Experiment gives CuGaS2 (I-42d) a highest zone-centre phonon of 372 cm⁻¹ (chalcopyrite, Raman spectroscopy). According to DFT (PBEsol), chalcopyrite CuGaS2 in I-42d (remark: without LO-TO splitting) has a highest Γ-point phonon frequency of 356 cm-1.
At the rVV10 level, Sn2MgO2Cl2 in C2/m (remark: without LO-TO splitting) shows a highest Γ-point phonon frequency of 479 cm-1.
According to hybrid DFT (HSE06), AlMgPSe in No. 160 (remark: without LO-TO splitting) has a highest Γ-point phonon frequency of 413 cm-1.
According to DFT (r2SCAN), Na₂RbP in No. 59 (using the CsNa₂P cell parameters) (remark: without LO-TO splitting) has a highest Γ-point phonon frequency of 225 cm-1.
According to DFT (r2SCAN), CuAuSrSi₂ in No. 119 (+0.8% uniaxial deformation along [001]) (remark: without LO-TO splitting) has a highest Γ-point phonon frequency of 354 cm-1.
According to PET-MAD-S 1.6 (machine-learned potential), LaYAuGe in Amm2 (remark: without LO-TO splitting) has a highest Γ-point phonon frequency of 154 cm-1.
When unstrained Li2O (antifluorite, Fm-3m) is measured, the highest zone-centre phonon is 520 cm⁻¹ (powder, Raman spectroscopy). According to r2SCAN+D3(BJ)-ATM, lithium oxide in No. 62 (under biaxial strain of -1.2% in the (001) plane) (remark: without LO-TO splitting) has a highest Γ-point phonon frequency of 707 cm-1.
At the DFT (PBEsol) level, ordered CuAlSe₀.₅S₁.₅ in No. 5 (remark: without LO-TO splitting) shows a highest Γ-point phonon frequency of 430 cm-1.
At the DFT (r2SCAN) level, RbNaCdF6 in P312 (remark: doubtful: a missing or small moment may come from starting with too little spin, or none; without LO-TO splitting) shows a highest Γ-point phonon frequency of 456 cm-1.
At the DFT (LDA) level, GaInTe in No. 156 (remark: without LO-TO splitting) shows a highest Γ-point phonon frequency of 139 cm-1.
At the DFT (PBEsol) level, MoVSb₄ in No. 8 (remark: without LO-TO splitting) shows a highest Γ-point phonon frequency of 279 cm-1.
According to DFT (r2SCAN), CuAg₄ in No. 139 (remark: without LO-TO splitting) has a highest Γ-point phonon frequency of 188 cm-1.
According to DFT (PBEsol), HgCd4SeTe4 in R3m (remark: without LO-TO splitting) has a highest Γ-point phonon frequency of 180 cm-1.
At the DFT (r2SCAN) level, GaAg₂BO₄ in No. 82 (remark: without LO-TO splitting) shows a highest Γ-point phonon frequency of 882 cm-1.
According to DFT (PBEsol), WTiHf in No. 74 (remark: without LO-TO splitting) has a highest Γ-point phonon frequency of 330 cm-1.
At the PET-OMat-S (machine-learned potential) level, WV₄Hf in No. 216 (remark: without LO-TO splitting) shows a highest Γ-point phonon frequency of 340 cm-1.